Computed values

Calculations on orthorhombic intermetallic LuY4Co4Al3 (space group Pmc2_1, #26) with r²SCAN yield a largest site-resolved magnetic moment of 1.42 Bohr magnetons, a magnetisation μ_0M of 0.00 T, an absolute spin polarisation at the Fermi level of 0.00 % and a magnetic energy difference ΔE = E_other − E_FM (lowest-energy other order) of -54 meV per magnetic atom.
With r2SCAN+rVV10, we obtain for orthorhombic rubidium strontium chromium phosphide RbSr5Cr8P8 (space group Amm2, #38) a largest site-resolved magnetic moment of 2.84 Bohr magnetons, a magnetisation μ_0M of 0.00 T, an absolute spin polarisation at the Fermi level of 0.00 % and a magnetic energy difference ΔE = E_other − E_FM (lowest-energy other order) of -186 meV per magnetic atom.
Calculations on hexagonal niobium germanide Nb2Ge (space group P-62m, #189) with r²SCAN (remark: the magnetic order is undecided) yield a largest site-resolved magnetic moment of 0.06 Bohr magnetons, a magnetisation μ_0M of 0.02 T, an absolute spin polarisation at the Fermi level of 3 % and a magnetic energy difference ΔE = E_other − E_FM (lowest-energy other order) of 0.0 meV per magnetic atom.
Calculations on Ni2Pt (space group P21/m) with r²SCAN yield a largest site-resolved magnetic moment of 0.99 Bohr magnetons, a magnetisation μ_0M of 0.63 T, an absolute spin polarisation at the Fermi level of 63 % and a magnetic energy difference ΔE = E_other − E_FM (lowest-energy other order) of 14.2 meV per magnetic atom.
Calculations on orthorhombic NbNi2BO6 (space group Pnma, #62) with r2SCAN+U yield a largest site-resolved magnetic moment of 1.69 Bohr magnetons, a magnetisation μ_0M of 0.00 T and a magnetic energy difference ΔE = E_other − E_FM (lowest-energy other order) of -2 meV per magnetic atom.
With r2SCAN+rVV10, we obtain for triclinic NaSn6Ge24MoTe32 (space group P1, #1) (remark: the magnetic order is undecided) a largest site-resolved magnetic moment of 2.19 Bohr magnetons, a magnetisation μ_0M of 0.02 T and a magnetic energy difference ΔE = E_other − E_FM (lowest-energy other order) of 0.0 meV per magnetic atom.
With r²SCAN, we obtain for tetragonal CrAl3Mg8Ag4Te16 (space group P-4m2, #115) (remark: the magnetic order is undecided) a largest site-resolved magnetic moment of 3.30 Bohr magnetons, a magnetisation μ_0M of 0.03 T, an absolute spin polarisation at the Fermi level of 100 % and a magnetic energy difference ΔE = E_other − E_FM (lowest-energy other order) of 0.0 meV per magnetic atom.
In the lab, Mn3Ge (D0_22, I4/mmm) shows a saturation magnetisation of 0.09 T (298 K). In the lab, Mn3Ge (P63/mmc) shows an ordered moment of 2.5 μB (for Mn, roughly, at 100 K, by neutron diffraction, on a powder). With r²SCAN, we obtain for tetragonal manganese germanide Mn3Ge (space group P4_2/n, #86) a largest site-resolved magnetic moment of 3.68 Bohr magnetons, a magnetisation μ_0M of 0.00 T, an absolute spin polarisation at the Fermi level of 0.00 % and a magnetic energy difference ΔE = E_other − E_FM (lowest-energy other order) of -78 meV per magnetic atom.
With r²SCAN, we obtain for Fe2PdAu (space group P4mm) a largest site-resolved magnetic moment of 3.14 Bohr magnetons, a magnetisation μ_0M of 1.29 T, an absolute spin polarisation at the Fermi level of 67 % and a magnetic energy difference ΔE = E_other − E_FM (lowest-energy other order) of 9.6 meV per magnetic atom.
With r²SCAN, we obtain for monoclinic europium borate (space group P2_1/c, #14) a largest site-resolved magnetic moment of 5.98 Bohr magnetons, a magnetisation μ_0M of 1.16 T and a magnetic energy difference ΔE = E_other − E_FM (lowest-energy other order) of 1 meV per magnetic atom.
Calculations on triclinic Mo7Si16PO48 (space group P1, #1) with r2SCAN+U (remark: the magnetic order is undecided) yield a largest site-resolved magnetic moment of 1.61 Bohr magnetons, a magnetisation μ_0M of 0.01 T and a magnetic energy difference ΔE = E_other − E_FM (lowest-energy other order) of -9 meV per magnetic atom.
With r²SCAN, we obtain for tetragonal manganese iron chromium nitride MnFeCr10N12 (space group P4mm, #99) a largest site-resolved magnetic moment of 3.37 Bohr magnetons, a magnetisation μ_0M of 0.00 T, an absolute spin polarisation at the Fermi level of 0.00 % and a magnetic energy difference ΔE = E_other − E_FM (lowest-energy other order) of -181 meV per magnetic atom.
Calculations on A-site-ordered perovskite V4Cu3CaO12 with r²SCAN yield a largest site-resolved magnetic moment of 0.68 Bohr magnetons, a magnetisation μ_0M of 0.06 T and an absolute spin polarisation at the Fermi level of 100 %.
With r²SCAN, we obtain for triclinic Mn11WP23N (space group P1, #1) (remark: the magnetic order is undecided) a largest site-resolved magnetic moment of 2.81 Bohr magnetons, a magnetisation μ_0M of 0.04 T, an absolute spin polarisation at the Fermi level of 16 % and a magnetic energy difference ΔE = E_other − E_FM (lowest-energy other order) of -83.5 meV per magnetic atom.
With r2SCAN+rVV10, we obtain for monoclinic cobalt nickel bismuth sulfide CoNi24Bi15S16 (space group Pm, #6) (remark: the magnetic order is undecided) a largest site-resolved magnetic moment of 1.98 Bohr magnetons, a magnetisation μ_0M of 0.02 T, an absolute spin polarisation at the Fermi level of 1 % and a magnetic energy difference ΔE = E_other − E_FM (lowest-energy other order) of 0.0 meV per magnetic atom.
With r2SCAN+U, we obtain for rhombohedral cobalt metasilicate (space group R-3, #148) a largest site-resolved magnetic moment of 2.57 Bohr magnetons, a magnetisation μ_0M of 0.00 T and a magnetic energy difference ΔE = E_other − E_FM (lowest-energy other order) of -6 meV per magnetic atom.
With r2SCANh, we obtain for UHf22SnO24N16 (space group P1) (remark: the magnetic order is undecided) a largest site-resolved magnetic moment of 1.56 Bohr magnetons and a magnetisation μ_0M of 0.03 T.
Calculations on IrRe7Te8Se8Cl32 (space group P1) with HSE06+D3 (remark: the magnetic order is undecided) yield a largest site-resolved magnetic moment of 0.68 Bohr magnetons, a magnetisation μ_0M of 0.02 T and a magnetic energy difference ΔE = E_other − E_FM (lowest-energy other order) of 1 meV per magnetic atom.
With r²SCAN, we obtain for La4IrCu2Si3HBr (space group R3m) a largest site-resolved magnetic moment of 0.13 Bohr magnetons, a magnetisation μ_0M of 0.02 T, an absolute spin polarisation at the Fermi level of 21 % and a magnetic energy difference ΔE = E_other − E_FM (lowest-energy other order) of 15 meV per magnetic atom.
Calculations on monoclinic Sc23GdSbTe11S24 (space group Pm, #6) with r2SCAN+rVV10 (remark: the magnetic order is undecided) yield a largest site-resolved magnetic moment of 6.95 Bohr magnetons, a magnetisation μ_0M of 0.06 T and a magnetic energy difference ΔE = E_other − E_FM (lowest-energy other order) of -0.4 meV per magnetic atom.
With r2SCAN+U, we obtain for orthorhombic V3PdZn4Mg24O32 (space group Immm, #71) (remark: the magnetic order is undecided) a largest site-resolved magnetic moment of 2.23 Bohr magnetons, a magnetisation μ_0M of 0.06 T and a magnetic energy difference ΔE = E_other − E_FM (lowest-energy other order) of -25.6 meV per magnetic atom.
Calculations on hexagonal cobalt manganese molybdenum nitride CoMn3MoN5 (space group P6_3mc, #186) with r²SCAN yield a largest site-resolved magnetic moment of 3.54 Bohr magnetons, a magnetisation μ_0M of 0.00 T, an absolute spin polarisation at the Fermi level of 0.00 % and a magnetic energy difference ΔE = E_other − E_FM (lowest-energy other order) of -125 meV per magnetic atom.
With r2SCAN+U, we obtain for Ac3FeAl2O9 (space group P-3m1) a largest site-resolved magnetic moment of 3.99 Bohr magnetons, a magnetisation μ_0M of 0.00 T and a magnetic energy difference ΔE = E_other − E_FM (lowest-energy other order) of -9 meV per magnetic atom.
Calculations on half-Heusler NbCoSb (space group F-43m) with r²SCAN yield a largest site-resolved magnetic moment of 0.62 Bohr magnetons, a magnetisation μ_0M of 0.22 T, an absolute spin polarisation at the Fermi level of 92 % and a magnetic energy difference ΔE = E_other − E_FM (lowest-energy other order) of 21 meV per magnetic atom.
Calculations on triclinic magnesium iron vanadium oxide MgFe5V6O24 (space group P1, #1) with r2SCAN+U (remark: the magnetic order is undecided) yield a largest site-resolved magnetic moment of 3.99 Bohr magnetons, a magnetisation μ_0M of 0.10 T and a magnetic energy difference ΔE = E_other − E_FM (lowest-energy other order) of -5 meV per magnetic atom.
With r²SCAN, we obtain for monoclinic lithium manganese sulfide LiMnS2 (space group C2/m, #12) (remark: the magnetic order is undecided) a largest site-resolved magnetic moment of 3.60 Bohr magnetons, a magnetisation μ_0M of 0.00 T and an absolute spin polarisation at the Fermi level of 0.00 %.
With r²SCAN, we obtain for orthorhombic palladium zinc arsenide Pd38Zn6As (space group Amm2, #38) (remark: the magnetic order is undecided) a largest site-resolved magnetic moment of 0.16 Bohr magnetons, a magnetisation μ_0M of 0.06 T, an absolute spin polarisation at the Fermi level of 22 % and a magnetic energy difference ΔE = E_other − E_FM (lowest-energy other order) of 0.0 meV per magnetic atom.
With r2SCAN+U, we obtain for monoclinic TiNi2Si2O8 (space group P2_1, #4) a largest site-resolved magnetic moment of 1.71 Bohr magnetons, a magnetisation μ_0M of 0.00 T and a magnetic energy difference ΔE = E_other − E_FM (lowest-energy other order) of -3 meV per magnetic atom.
With r²SCAN, we obtain for monoclinic Rh2KGeO6 (space group P2_1/m, #11) (remark: the magnetic order is undecided) a largest site-resolved magnetic moment of 0.32 Bohr magnetons, a magnetisation μ_0M of 0.00 T and a magnetic energy difference ΔE = E_other − E_FM (lowest-energy other order) of 0.0 meV per magnetic atom.
Calculations on Sr2MgSi2 (space group P4/mbm) with r²SCAN (remark: the magnetic order is undecided) yield a largest site-resolved magnetic moment of 0.05 Bohr magnetons, a magnetisation μ_0M of 0.05 T and an absolute spin polarisation at the Fermi level of 16 %.
With HSE, we obtain for rhombohedral MnCoMgGeO6 (space group R3, #146) a largest site-resolved magnetic moment of 2.58 Bohr magnetons, a magnetisation μ_0M of 0.00 T and a magnetic energy difference ΔE = E_other − E_FM (lowest-energy other order) of -30 meV per magnetic atom.
Calculations on triclinic intermetallic Ni6Pt5 (space group P1, #1) with r²SCAN yield a largest site-resolved magnetic moment of 0.99 Bohr magnetons, a magnetisation μ_0M of 0.57 T, an absolute spin polarisation at the Fermi level of 57 % and a magnetic energy difference ΔE = E_other − E_FM (lowest-energy other order) of 50 meV per magnetic atom.